crystal, space group, case, theory, result, expt.
Sr2Fe2OS2Cl2, "I4/mmm, No. 139", under uniaxial strain of +1% in the [001] direction, DFT (r2SCAN), lattice parameter along the a axis 4.230 Å; length of lattice vector c 19.61 Å; ρ_calc 4.145 g/cc; average distance from each atom to its closest neighbor 2.572 Å; minimum distance from S to its nearest neighbors 2.668 Å; largest S–ligand distance in the first coordination shell 2.668 Å, -
BeO, P42/mnm, -2% biaxial strain in the (110) plane, DFT (r2SCAN), lattice parameter along the a axis 4.591 Å; length of lattice vector c 2.632 Å; ρ_calc 2.997 g/cc; average distance from each atom to its closest neighbor 1.594 Å; minimum distance from O to its nearest neighbors 1.586 Å; largest O–ligand distance in the first coordination shell 1.662 Å, "unstrained BeO (beta, tetragonal, P42/mnm): density 2.69 g/cm³; unstrained BeO (β, P42/mnm): a = 4.75, c = 2.74 Å"
tantalum cobalt silicide (TaCoSi), "F-43m, No. 216", -, hybrid DFT (HSE06), lattice parameter along the a axis 5.573 Å; ρ_calc 10.29 g/cc; average distance from each atom to its closest neighbor 2.413 Å; average distance from Ta to its 4 nearest neighbors 2.413 Å, -
hexagonal Sb2Te, "P-3m1, No. 164", under uniaxial strain of -1.6% in the [1-100] direction, r2SCAN+D3(BJ), lattice parameter along the a axis 4.262 Å; length of lattice vector c 17.90 Å; ρ_calc 6.497 g/cc; average distance from each atom to its closest neighbor 2.964 Å; minimum distance from Te to its nearest neighbors 2.987 Å; largest Te–ligand distance in the first coordination shell 3.163 Å, "unstrained Sb2Te (P-3m1): a = 4.272, c = 17.633 Å"
AgIn2AsS2, "I-4m2, No. 119", 1 GPa, DFT (r2SCAN), lattice parameter along the a axis 4.149 Å; length of lattice vector c 17.77 Å; ρ_calc 5.175 g/cc; average distance from each atom to its closest neighbor 2.529 Å, -
Mo3SSe4Te, "Cm, No. 8", (100) in-plane biaxial strain of -2.4%, r2SCAN+D3(BJ), lattice parameter along the a axis 13.35 Å; b-axis length 3.240 Å; length of lattice vector c 9.891 Å; ρ_calc 6.907 g/cc; average distance from each atom to its closest neighbor 2.494 Å; minimum distance from Se to its nearest neighbors 2.509 Å, -
MgCu2SiSeTe3, "Cm, No. 8", -, hybrid DFT (HSE06), lattice parameter along the a axis 8.527 Å; b-axis length 8.567 Å; length of lattice vector c 7.153 Å; ρ_calc 5.024 g/cc; average distance from each atom to its closest neighbor 2.469 Å; β (conventional cell) 125.8 deg, -
calcium manganese nitride (Ca2MnN2), "C2/m, No. 12", -, DFT (r2SCAN), lattice parameter along the a axis 10.89 Å; b-axis length 4.990 Å; length of lattice vector c 6.556 Å; ρ_calc 3.474 g/cc; average distance from each atom to its closest neighbor 2.056 Å; β (conventional cell) 118.9 deg, -
Mg2Pb3S3Se2, "R-3m, No. 166", (10-10) in-plane biaxial strain of -1%, hybrid DFT (HSE06), lattice parameter along the a axis 4.072 Å; length of lattice vector c 50.14 Å; ρ_calc 6.457 g/cc; average distance from each atom to its closest neighbor 2.799 Å; minimum distance from S to its nearest neighbors 2.685 Å; largest S–ligand distance in the first coordination shell 2.972 Å, -
Hg2SnGeAs4, "I-4, No. 82", -, DFT (r2SCAN), lattice parameter along the a axis 6.059 Å; length of lattice vector c 11.74 Å; ρ_calc 6.875 g/cc; average distance from each atom to its closest neighbor 2.528 Å, -
Y2CrN, R-3m, -, DFT (r2SCAN), lattice parameter along the a axis 3.449 Å; ρ_calc 4.951 g/cc; average distance from each atom to its closest neighbor 2.631 Å; minimum distance from Cr to its nearest neighbors 3.276 Å; largest Cr–ligand distance in the first coordination shell 3.449 Å, -
LaPtSn intermetallic, "P-6m2, No. 187", (11-20) in-plane biaxial strain of -1.2%, DFT (r2SCAN), lattice parameter along the a axis 4.670 Å; length of lattice vector c 3.894 Å; ρ_calc 10.09 g/cc; average distance from each atom to its closest neighbor 2.892 Å; minimum distance from Pt to its nearest neighbors 2.714 Å; largest Pt–ligand distance in the first coordination shell 2.715 Å, -
m-zirconia, -, -, DFT (r2SCAN), lattice parameter along the a axis 5.156 Å; b-axis length 5.229 Å; length of lattice vector c 5.332 Å; ρ_calc 5.770 g/cc; average distance from each atom to its closest neighbor 2.089 Å; β (conventional cell) 99.38 deg, "a = 5.151, b = 5.212, c = 5.317 Å (high-resolution neutron powder diffraction, on the paper's own axes), density 5.65 g/cm³ (monoclinic)"
β-silicon nitride, -, -, hybrid DFT (HSE06), lattice parameter along the a axis 7.599 Å; length of lattice vector c 2.903 Å; ρ_calc 3.209 g/cc; average distance from each atom to its closest neighbor 1.730 Å; minimum distance from Si to its nearest neighbors 1.728 Å; largest Si–ligand distance in the first coordination shell 1.734 Å, "a = 7.608, c = 2.911 Å (β (hP14)), density 3.1 g/cm³ (β, ceramic, hot-pressed)"
K3GeSe3, "C2/m, No. 12", (010) in-plane biaxial strain of -2.4%, DFT (r2SCAN), lattice parameter along the a axis 8.867 Å; b-axis length 13.14 Å; length of lattice vector c 8.270 Å; ρ_calc 3.294 g/cc; average distance from each atom to its closest neighbor 2.740 Å; minimum distance from Se to its nearest neighbors 2.360 Å, "unstrained K3GeSe3 (phase not stated): density 3.21 g/cm³ (single crystal, calculated from X-ray cell)"
rhodium antimonide (RhSb), "P6_3/mmc, No. 194", -, DFT (r2SCAN), lattice parameter along the a axis 3.983 Å; length of lattice vector c 5.580 Å; ρ_calc 9.733 g/cc; average distance from each atom to its closest neighbor 2.690 Å, RhSb (Pnma): density 10.27 g/cm³ (X-ray density)
hexagonal zinc metatitanate, -, -, DFT (r2SCAN), lattice parameter along the a axis 5.071 Å; length of lattice vector c 13.87 Å; ρ_calc 5.199 g/cc; average distance from each atom to its closest neighbor 1.900 Å; d_min(Zn–any atom) 2.019 Å, "a = 5.077, c = 13.92 Å (ecandrewsite (ilmenite type), powder), density 5.12 g/cm³ (298 K)"
AlB4N5, "I-4m2, No. 119", -, DFT (r2SCAN), lattice parameter along the a axis 2.644 Å; length of lattice vector c 19.15 Å; ρ_calc 3.479 g/cc; average distance from each atom to its closest neighbor 1.613 Å; minimum distance from Al to its nearest neighbors 1.809 Å; largest Al–ligand distance in the first coordination shell 1.809 Å, -
ordered Mg0.5Zn0.5O, "P4/mmm, No. 123", 15 GPa, DFT (r2SCAN), lattice parameter along the a axis 2.929 Å; length of lattice vector c 4.138 Å; ρ_calc 5.692 g/cc; average distance from each atom to its closest neighbor 2.069 Å; minimum distance from O to its nearest neighbors 2.069 Å; largest O–ligand distance in the first coordination shell 2.071 Å, -
Ga2Al2N3As, "Pmm2, No. 25", -, DFT (r2SCAN), lattice parameter along the a axis 3.349 Å; b-axis length 3.371 Å; length of lattice vector c 9.389 Å; ρ_calc 4.862 g/cc; average distance from each atom to its closest neighbor 1.999 Å, -
cubic TiS2, Fd-3m, -, DFT (r2SCAN), lattice parameter along the a axis 9.810 Å; ρ_calc 3.152 g/cc; average distance from each atom to its closest neighbor 2.428 Å, TiS2 (P-3m1): density 3.28 g/cm³
cubic diamond (carbon), -, -, DFT (r2SCAN), lattice parameter along the a axis 3.563 Å; ρ_calc 3.527 g/cc; average distance from each atom to its closest neighbor 1.543 Å; minimum distance from C to its nearest neighbors 1.543 Å; largest C–ligand distance in the first coordination shell 1.543 Å, "a = 3.559 Å (diamond), density 3.52 g/cm³ (diamond, natural)"
Cu4Hg2SiGeS8, Pm, +0.5% uniaxial strain along [100], hybrid DFT (HSE06), lattice parameter along the a axis 6.346 Å; b-axis length 7.671 Å; length of lattice vector c 6.549 Å; ρ_calc 5.274 g/cc; average distance from each atom to its closest neighbor 2.267 Å; minimum distance from Hg to its nearest neighbors 2.545 Å, -
B4PAsSb2, "R3m, No. 160", under uniaxial strain of -1% in the [11-20] direction, hybrid DFT (HSE06), lattice parameter along the a axis 3.495 Å; length of lattice vector c 34.41 Å; ρ_calc 5.405 g/cc; average distance from each atom to its closest neighbor 2.066 Å; minimum distance from Sb to its nearest neighbors 2.175 Å; largest Sb–ligand distance in the first coordination shell 2.279 Å, -
1T-SnSe2, P-3m1, -, r2SCAN+D3(BJ), lattice parameter along the a axis 3.826 Å; ρ_calc 5.825 g/cc; average distance from each atom to its closest neighbor 2.712 Å; minimum distance from Sn to its nearest neighbors 2.712 Å; largest Sn–ligand distance in the first coordination shell 2.712 Å, "a = 3.83 Å (CdI2-type layered, single crystal, HRTEM), density 6.01 g/cm³ (trigonal)"
Ag2Ga2SeSTe2, C2, +1% biaxial strain in the (001) plane, hybrid DFT (HSE06), lattice parameter along the a axis 12.94 Å; b-axis length 6.362 Å; length of lattice vector c 5.971 Å; ρ_calc 5.499 g/cc; average distance from each atom to its closest neighbor 2.489 Å; minimum distance from Se to its nearest neighbors 2.445 Å, -
Sr2PdCu intermetallic, "R3m, No. 160", -, DFT (r2SCAN), lattice parameter along the a axis 4.373 Å; length of lattice vector c 23.42 Å; ρ_calc 4.435 g/cc; average distance from each atom to its closest neighbor 2.858 Å; minimum distance from Pd to its nearest neighbors 2.525 Å; largest Pd–ligand distance in the first coordination shell 2.525 Å, -
barium strontium tantalum oxide (Ba3SrTa2O9), "P-3m1, No. 164", (0001) in-plane biaxial strain of +2%, DFT (r2SCAN), lattice parameter along the a axis 6.081 Å; length of lattice vector c 7.398 Å; ρ_calc 7.048 g/cc; average distance from each atom to its closest neighbor 2.195 Å; minimum distance from Ba to its nearest neighbors 2.952 Å; largest Ba–ligand distance in the first coordination shell 3.046 Å, "unstrained Ba3SrTa2O9 (P-3m1): a = 5.95, c = 7.47 Å (powder)"
SrAl2Po4, "I422, No. 97", -, DFT (r2SCAN), lattice parameter along the a axis 8.611 Å; length of lattice vector c 6.903 Å; ρ_calc 6.342 g/cc; average distance from each atom to its closest neighbor 2.865 Å; average distance from Al to its 4 nearest neighbors 2.740 Å, -
Al5PSb4, I-4, +1.2% biaxial strain in the (001) plane, DFT (r2SCAN), lattice parameter along the a axis 9.649 Å; length of lattice vector c 5.966 Å; ρ_calc 3.904 g/cc; average distance from each atom to its closest neighbor 2.542 Å; minimum distance from Al to its nearest neighbors 2.415 Å; largest Al–ligand distance in the first coordination shell 2.689 Å, -
BaCO3, R3m, -, hybrid DFT (HSE06), lattice parameter along the a axis 5.336 Å; length of lattice vector c 9.289 Å; ρ_calc 4.292 g/cc; average distance from each atom to its closest neighbor 1.576 Å; minimum distance from Ba to its nearest neighbors 2.734 Å; largest Ba–ligand distance in the first coordination shell 2.872 Å, BaCO3 (Pnma): density 4.3 g/cm³ (synthetic)
TiPt2Ga intermetallic, "P6_3/mmc, No. 194", -, DFT (r2SCAN), lattice parameter along the a axis 4.211 Å; length of lattice vector c 8.334 Å; ρ_calc 13.18 g/cc; average distance from each atom to its closest neighbor 2.600 Å, -